Simulation summary

We ran PBE0@PBE on CdMgW2O8 (cadmium magnesium tungsten oxide) in P2 and found that its calculated Eg (direct) is 5.569 eV.
We ran GLLB-SC on Mo4SSe7 in Cm and found that its calculated Eg (direct) is 1.499 eV.
When WMoS4 in P-6m2 (-2.4% biaxial strain in the (0001) plane) is calculated with GFN1-xTB (tight binding) (remark: doubtful: it relaxed to a cell whose proportions differ from the given one's by over 8%), the calculated Eg (direct) is 1.442 eV. In experiments on unstrained WMoS4 (alloy, P63/mmc), the smallest direct gap is 1.85 eV (photoluminescence).
When anatase titanium dioxide (-1.2% isotropic strain within the (001) plane) is calculated with PBE0, the calculated Eg (direct) is 4.750 eV. As measured, unstrained TiO2 (anatase, I41/amd) has a smallest direct gap of 3.98 eV (experiment quoted from earlier work).